DFT results

PET-OMat-S+D3(BJ) (machine-learned potential) run on MgZn4O5 [I-4m2] finished: V/N = 12.1 Å^3/atom
SevenNet-l3i5+D3(BJ) (machine-learned potential) run on YAgF2I2 [R3m] finished: E_form = -2.11 eV per atom
PBE run on ScLiS2 [R-3m], -2% biaxial strain in the (0001) plane finished: strain-induced change in total energy = 7.114 meV/atom, avg. in-plane stress (+ = tension) = -3.254 GPa
PBE run on pyrite-type Bi2Pt [Pa-3] finished: V/N = 27.0 Å^3/atom; vs lab value: volume = 25.09 Å³/atom (diffraction)
PET-OMAD-S (machine-learned potential) run on Ga3AlN2Sb2 [Pmm2] finished: V/N = 18.4 Å^3/atom
r2SCAN run on Sc2InAl3Cd3O12 [Cm], on the lattice of Sc2InAl3Mg3O12 finished: computed E_gap = 2.81 eV
PBEsol run on SnIn [C222] finished: E_form = 0.02 eV per atom
LDA run on ReO3-type WO3 finished: B_0 = 259 GPa; vs lab value: WO3 (P21/c): bulk modulus = 27 GPa
r2SCAN run on CuAu-I-type GaAs0.5Sb0.5, +2.4% biaxial strain in the (001) plane finished: V/N = 26.4 Å^3/atom
PBEsol run on NiAuSeTe [R3m], at 12 GPa (remark: doubtful) finished: unit-cell edge length c = 19.28 Å
TPSS run on ordered PtGe0.25Si0.75 [Cmc2_1], +1% biaxial strain in the (001) plane, other dimensions held finished: N(E) within ~0.4 eV of E_F = 0.269 states/eV per atom
SevenNet-l3i5 (machine-learned potential) run on TaTiHfN3 [P3m1] (remark: without LO-TO splitting) finished: highest phonon wavenumber at q = 0 (without LO–TO splitting) = 499 1/cm
HSE06 run on ordered Sb2Te0.75Se2.25 [Pm], +1% uniaxial strain along [010] finished: computed direct band gap = 0.902 eV
PBE run on Sc8P3I3 [C2/m], -0.5% uniaxial strain along [001] finished: unit-cell parameter a = 25.68 Å, lattice constant b = 3.751 Å, unit-cell edge length c = 7.037 Å, ρ = 4.164 g/cm^3, ⟨d_NN⟩ = 2.696 Å, min. Sc–1NN distance = 2.583 Å
PET-OMat-S (machine-learned potential) run on NiCoRu [I4mm] finished: lowest optical phonon frequency at Γ (imaginary shown as negative) = 165.2 1/cm
revPBE run on CrNaO2 [C2/m], +3% biaxial strain in the (001) plane finished: largest local spin magnetic moment μ_spin = 2.643 μB
SevenNet-0 (machine-learned potential) run on CoFe2CrTi4 [R3m] finished: C44 = 53.96 GPa
PBE+D3(BJ) run on HfSnSe3Te [P3m1] finished: N(E) within ~0.2 eV of E_F = 0.129 states/eV per atom
GFN1-xTB (tight binding) run on δ′-Ti2N, +1.5% biaxial strain in the (001) plane finished: V/N = 12.3 Å^3/atom; vs lab value: unstrained Ti2N (I41/amd): volume = 12.58 Å³/atom (diffraction)
PBEsol run on monoclinic ZrO2 [P2_1/c], +1% biaxial strain in the (001) plane finished: strain-induced change in total energy = 2.767 meV/atom, avg. in-plane stress (+ = tension) = 3.863 GPa
r2SCAN run on ZrTi3O8 [P2] finished: E_form = -3.41 eV per atom
PBEsol run on Sn2Cu2AuNi3 [Pm], -2.4% biaxial strain in the (001) plane finished: N(E) within ~0.2 eV of E_F = 0.466 states/eV per atom, strain-induced change in total energy = 6.986 meV/atom, avg. in-plane stress (+ = tension) = -1.452 GPa
PBEsol run on Ni2Pd3PtFe2 [Amm2] finished: ρ = 11.87 g/cm^3, ⟨d_NN⟩ = 2.573 Å, unit-cell parameter a = 3.672 Å, lattice constant b = 7.522 Å, unit-cell edge length c = 7.534 Å, average Pt-site bond length (12 nearest neighbors) = 2.673 Å
r2SCAN run on AlPtEuGe2 [Imm2] finished: Fermi-level density of states = 0.430 states/eV per atom, spin polarization near E_F = 34.44 %, largest local spin magnetic moment μ_spin = 6.739 μB